Measurements on GaSe (P63/mmc) find a band gap of 2.0 eV. Calculations on 2H β-GaSe (temperature: 600, carriers: electrons, doping: 19) with r2SCAN's bands with HSE06+D3's correction to the gap (with spin-orbit coupling) yield a calculated band gap with SOC of 1.73 eV.

With DFT-r2SCAN, we obtain for orthorhombic Ag4BaSe3 (Cmcm, no. 63) (temperature: 600, carriers: holes, doping: 19) a calculated band gap with SOC of 0.42 eV.

Calculations on cubic Na2O4W (Fd-3m, no. 227) (temperature: 600, carriers: electrons, doping: 19) with r2SCAN+U yield a calculated band gap with SOC of 5.73 eV.